We ran HSE06 on Y2Cu2SeS3 in P-1 and found that its calculated E_gap is 1.95 eV.
We ran DD-r²SCANH with spin-orbit coupling on brownmillerite Sr2ScGaO5 and found that its calculated E_gap is 5.74 eV.
We ran PBE on Ba2InBSe5 in Pmc21 and found that its calculated E_gap is 1.29 eV.
When Al2SiO2N2 in P21/m is calculated with HSE06, the calculated E_gap is 3.95 eV. Experimentally, Al2SiO2N2 (beta-sialon, P63/m) has a band gap of 5.0 eV (ceramic).
We ran HSE06 on BeCO3·H2O in Cc and found that its calculated E_gap is 7.69 eV.
When AgP4Br in P21 is calculated with HSE06, the calculated E_gap is 1.15 eV.
When LiBaPO4 in P63 is calculated with HSE06, the calculated E_gap is 6.47 eV.
We ran DD-RSH-CAM with spin-orbit coupling on Ca2Mg3CdN4 in P3m1 and found that its calculated E_gap is 2.14 eV.
We ran r²SCAN on titanium tantalum nitride (TiTaN2) in I41/amd and found that its calculated E_gap is 0.00 eV.
When rubidium antimonide (Rb5Sb4) in C2/m is calculated with r²SCAN+rVV10, the calculated E_gap is 0.00 eV.
We ran HSE06 on (C3H3N3)2(I2) in P-1 and found that its calculated E_gap is 3.45 eV.
We ran HSE06 on rubidium sodium gold sulfide (RbNa2AuS2) in C2/c and found that its calculated E_gap is 3.31 eV.